{"formula": "IrPt₂NiSi₄", "sg": "No. 6", "case": "-3% biaxial strain in the (100) plane", "xc": "PET-OMat-S (machine-learned potential)", "E(ε) − E(0) [meV per atom]": 25.37, "mean in-plane normal stress in the tension-positive convention [GPa]": -9.660}
{"formula": "Co₂RhPt", "sg": "No. 156", "xc": "MACE-MPA-0 (machine-learned potential)", "remark": "without LO-TO splitting", "ω_max(Γ) [cm^-1]": 251}
{"formula": "Au (gold)", "xc": "r2SCAN", "elastic stiffness c44 [GPa]": 27.15, "VRH Poisson's ratio": 0.441, "longitudinal wave velocity of the polycrystalline aggregate [km s⁻¹]": 3.126, "polycrystalline shear wave velocity [km s⁻¹]": 1.014, "Debye temperature (elastic) [K]": 132.2, "measured": "C44 = 42 GPa (cubic, single crystal, 296.5 K), Poisson's ratio = 0.42 (hard drawn), longitudinal speed of sound = 3240 m/s, or 3.24 km/s (293 K, hard-drawn), transverse speed of sound = 1200 m/s, or 1.2 km/s (293 K, hard drawn), Debye temperature = 165 K (compiled low-temperature limit)"}
{"formula": "ZrTi₆PtSi₈", "sg": "No. 6", "case": "+0.75% uniaxial strain along [001]", "xc": "PET-OMat-S (machine-learned potential)", "E(ε) − E(0) [meV per atom]": 0.305, "stress along the uniaxial loading direction (positive for tension) [GPa]": 0.804}
{"formula": "Ga7Te10", "sg": "R32", "case": "-1.2% uniaxial strain along [1-100]", "xc": "HSE06@PBE", "calculated energy gap [eV]": 1.59}
{"formula": "cubic GeTe", "sg": "Fm-3m", "xc": "PBEsol", "compression modulus [GPa]": 57, "measured": "GeTe (R3m): bulk modulus = 49.9 GPa"}
{"formula": "InAl2P3", "sg": "Cmc21", "case": "-2.25% biaxial strain in the (001) plane, other dimensions held", "xc": "PBE", "m_h* (harmonic average over directions) [m0]": 0.378, "E(ε) − E(0) [meV per atom]": 13.73, "mean in-plane normal stress in the tension-positive convention [GPa]": -4.541}
{"formula": "CuGeAl₂Se₅", "sg": "No. 156", "xc": "LDA", "calculated energy gap [eV]": 0.00}
{"formula": "delafossite CuRhO₂", "case": "+2.25% shear strain between [0001] and [1-100]", "xc": "PBE", "calculated energy gap [eV]": 0.70, "measured": "CuRhO2 (R-3m): optical gap = 1.9 eV (roughly, at an unstated temperature, by diffuse reflectance, on a powder)"}
{"formula": "RuFe₂Ni", "sg": "No. 123", "xc": "PBEsol", "D_calc [g/cc]": 9.757, "mean NN distance [Å]": 2.443, "unit-cell parameter a [Å]": 2.982, "lattice constant c [Å]": 5.196, "mean bond length between the Ni site and its 14 nearest neighbours [Å]": 2.611}
{"formula": "Bi2PCl2I", "case": "sheet", "xc": "PBEsol", "ionisation energy [eV]": 5.13}
{"formula": "SnSi3", "sg": "Fmm2", "case": "+1.5% biaxial strain in the (010) plane", "xc": "SevenNet-l3i5 (machine-learned potential)", "average volume per atom [A^3/atom]": 25.4}
{"formula": "ScBP₂", "sg": "No. 12", "case": "on the lattice of AlBP2", "xc": "SCAN", "calculated energy gap [eV]": 0.00}
{"formula": "LiAgCl₂", "sg": "No. 141", "xc": "rev-vdW-DF2", "effective mass of electrons [m0]": 0.38}
{"formula": "AgCuO₄", "sg": "No. 74", "xc": "LDA", "magnetic moment [Bohr magnetons per atom]": 0.00}
{"formula": "PbSi₃C₂Ge₂", "sg": "No. 156", "xc": "GFN1-xTB (tight binding)", "average volume per atom [A^3/atom]": 17.3}
{"formula": "HfNiGe", "sg": "No. 216", "case": "+1% biaxial strain in the (001) plane", "xc": "HSE06", "calculated energy gap [eV]": 0.62}
{"formula": "Sn3GeS2Se6", "sg": "P-3m1", "case": "+0.8% biaxial strain in the (0001) plane", "xc": "PBE+D3(BJ)", "average volume per atom [A^3/atom]": 24.1}
{"formula": "ZrSi₅Ge₆", "sg": "No. 8", "xc": "vdW-DF-cx", "calculated energy gap [eV]": 0.00}
{"formula": "ordered W₀.₇₅Mo₀.₂₅SeTe", "sg": "No. 8", "case": "-0.8% biaxial strain in the (100) plane", "xc": "MACE-MPA-0+D3(BJ) (machine-learned potential)", "E(ε) − E(0) [meV per atom]": 1.723, "mean in-plane normal stress in the tension-positive convention [GPa]": -1.554}
{"formula": "Hf3NbO8", "sg": "Amm2", "case": "-3% uniaxial strain along [010]", "xc": "PBEsol", "distance from hafnium to the furthest atom in its first coordination sphere [Å]": 2.363, "average lateral strain [%]": 1.077}
{"formula": "W₃GeSi₅", "sg": "No. 8", "case": "+3% uniaxial strain along [010]", "xc": "r2SCAN", "average volume per atom [A^3/atom]": 14.0}
{"formula": "ordered BiGa₀.₅Al₀.₅O₃", "sg": "No. 187", "xc": "PBEsol", "effective mass of electrons [m0]": 0.28}
{"formula": "ordered ZnS₀.₅Te₀.₅", "sg": "No. 156", "case": "P3m1 order with 12% unlike pairs", "xc": "LDA", "calculated energy gap [eV]": 0.15, "measured": "ZnS0.5Te0.5 (alloy): band gap = 2.36 eV"}